Computed values

Q: What does PBEsol give for ordered AlP0.75As0.25 (No. 160)?
A: The lattice constant a is 3.905 Å, the lattice constant c is 76.52 Å, the density is 2.719 g/cm³, the mean distance to the nearest neighbour is 2.378 Å, the shortest distance from Al to its first shell of neighbours is 2.368 Å and the longest distance from Al to its first shell of neighbours is 2.454 Å.

Q: What does PBE give for beta-PdBi (+1.5% [100] uniaxial strain)?
A: The lattice constant a is 9.057 Å, the lattice constant b is 7.268 Å, the lattice constant c is 10.71 Å, the density is 11.89 g/cm³, the mean distance to the nearest neighbour is 2.906 Å and the shortest distance from Bi to its first shell of neighbours is 2.878 Å.
In experiments on PdBi (Cmc21), a = 8.707, b = 7.203, c = 10.662 Å (diffraction, on the paper's own axes). In experiments on unstrained PdBi (sobolevskite, P63/mmc), the density is 11.88 g/cm³ (X-ray density).

Q: What does SevenNet-0 (machine-learned potential) give for Ta2CN (P-6m2)?
A: The lowest optical phonon at the zone centre (negative if imaginary) is 87.42 cm⁻¹.

Q: What does r2SCAN give for L12 MnPt3 (Pm-3m)?
A: The volume is 15.0 Å³ per atom.
Experiment gives it a volume of 14.80 Å³/atom (diffraction).

Task: estimate the SCAN result for AlSb (F-43m) (on the lattice of GaSb) (remark: without LO-TO splitting).
Answer: top optical phonon 329 cm⁻¹
As measured, unstrained AlSb (F-43m) has a highest zone-centre phonon of 319 cm⁻¹ (infrared reststrahlen reflectivity).

Task: estimate the r2SCAN result for FeLa2LiO6 (No. 148) (+1.2% isotropic strain within the (0001) plane).
Answer: mean electron mass 1.55 electron masses

Task: estimate the PBE result for Ni5Fe (No. 164) (+1.2% [0001] uniaxial strain).
Answer: density of states within about 0.2 eV of the Fermi level 1.375 states/eV per atom, spin polarisation near the Fermi level -74.46 %, largest spin moment on one atom 2.528 μB, energy relative to the unstrained cell 1.430 meV/atom and uniaxial stress, positive in tension 3.709 GPa

Q: What does PBE give for RuCu3 (Fm-3m)?
A: The energy of formation is 0.32 eV per atom.